Calculated properties

Formula, Symmetry, Case, Theory, Result, measured
ordered Cd0.5Hg0.5S, P3m1, -, GGA-PBEsol, lattice parameter along the a axis 4.150 Å; lattice constant c 6.750 Å; ρ 6.220 g cm⁻³; mean nearest-neighbor separation 2.534 Å; minimum distance from Hg to its nearest neighbors 2.544 Å; largest Hg–ligand distance in the first coordination shell 2.552 Å, -
L12 Co3Ta, Pm-3m, at 3 GPa, GGA-PBEsol, lattice parameter along the a axis 3.575 Å; ρ 13.00 g cm⁻³; mean nearest-neighbor separation 2.528 Å; minimum distance from Co to its nearest neighbors 2.528 Å; largest Co–ligand distance in the first coordination shell 2.528 Å; (V − V0)/V0 -1.067 %, "Co3Ta (α, Cu3Au type, Pm-3m) at ambient pressure: density 12.25 g/cm³ (X-ray density, metastable phase, X-ray diffraction); Co3Ta (Pm-3m) at ambient pressure: a = 3.67 Å (diffraction)"
Ti3MoN2, Imm2, -, r²SCAN, lattice parameter along the a axis 4.167 Å; lattice parameter b 4.178 Å; lattice constant c 8.596 Å; ρ 5.938 g cm⁻³; mean nearest-neighbor separation 2.026 Å; minimum distance from N to its nearest neighbors 1.982 Å, -
WMoAl10, P312, at 8 GPa, GGA-PBE, lattice parameter along the a axis 4.812 Å; lattice constant c 8.730 Å; ρ 5.213 g cm⁻³; mean nearest-neighbor separation 2.704 Å; minimum distance from W to its nearest neighbors 2.708 Å; largest W–ligand distance in the first coordination shell 2.778 Å, -
baddeleyite-type NbNO, -, -, GGA-PBE, lattice parameter along the a axis 4.996 Å; lattice parameter b 5.047 Å; lattice constant c 5.212 Å; ρ 6.305 g cm⁻³; mean nearest-neighbor separation 2.009 Å; interaxial angle β in the conventional cell 99.82 deg, "a = 4.97, b = 5.033, c = 5.193 Å (298 K, X-ray diffraction, on the paper's own axes)"
orthorhombic OsB2, Pmmn, -, r²SCAN, lattice parameter along the a axis 2.882 Å; lattice parameter b 4.694 Å; lattice constant c 4.079 Å; ρ 12.75 g cm⁻³; mean nearest-neighbor separation 1.940 Å, "a = 2.873 Å (powder XRD, on the paper's own axes), density 12.828 g/cm³ (X-ray)"
AgLiCl2, R-3m, -1% uniaxial strain along [0001], r²SCAN, lattice parameter along the a axis 3.765 Å; lattice constant c 18.75 Å; ρ 4.019 g cm⁻³; mean nearest-neighbor separation 2.637 Å; minimum distance from Ag to its nearest neighbors 2.764 Å; largest Ag–ligand distance in the first coordination shell 2.764 Å, -
ordered K1.5Li0.5O, Pn-3m, -, r²SCAN, lattice parameter along the a axis 6.131 Å; ρ 2.251 g cm⁻³; mean nearest-neighbor separation 2.655 Å; minimum distance from Li to its nearest neighbors 2.655 Å; largest Li–ligand distance in the first coordination shell 2.655 Å, -